SrBi2Nb2O9 (Cmc21): calculated and measured properties

Band gap. Calculations give 2.80 eV with r²SCAN, 4.05 eV with an optimally tuned hybrid with spin-orbit coupling, on the r²SCAN structure, 2.95 eV with RPBE, 2.35 eV with GGA-PBEsol, 2.79 eV with r²SCAN+rVV10, corrected for spin-orbit coupling, 2.85 eV with SCAN, 2.38 eV with vdW-DF-cx, 3.31 eV with LAK, 2.81 eV with r²SCAN+D4, 4.52 eV with PBE0, 4.19 eV with DD-r²SCANH with spin-orbit coupling, on the r²SCAN structure, 2.31 eV with DFT-LDA, 4.56 eV with QSGW with the vertex, on the r²SCAN structure and 2.59 eV with GGA-PBE. In the lab it is 3.43 eV (orthorhombic).

Static dielectric constant. Calculations give 95.6 with r²SCAN and 93.3 with HSEsol. In the lab it is 160 (orthorhombic Aurivillius (m = 2), ceramic, 300 K, dielectric spectroscopy) and 190 (ceramic, 298 K, small-signal, approximate).

Volume. Calculations give 13.59 Å³/atom with r²SCAN+rVV10, 13.9 Å³/atom with r²SCAN, 13.95 Å³/atom with PBE0, 13.81 Å³/atom with r²SCANh, 14.42 Å³/atom with GGA-PBE, 13.19 Å³/atom with DFT-LDA, 14.61 Å³/atom with BEEF-vdW, 13.71 Å³/atom with r²SCAN+D4, 13.46 Å³/atom with HSEsol, 13.97 Å³/atom with HSE, 15.23 Å³/atom with RPBE, 13.8 Å³/atom with MS2, 13.28 Å³/atom with HSE06+D3 and 13.67 Å³/atom with GGA-PBEsol. Measurements give 13.53 Å³/atom (diffraction).

Density. Calculations give 7.36 g/cm³ with HSEsol, 7.09 g/cm³ with HSE, 7.29 g/cm³ with r²SCAN+rVV10 and 7.13 g/cm³ with r²SCAN. Experiment gives 7.293 g/cm³ (orthorhombic Aurivillius, ceramic, X-ray density, XRD Rietveld refinement) and 7.275 g/cm³ (from XRD lattice parameters).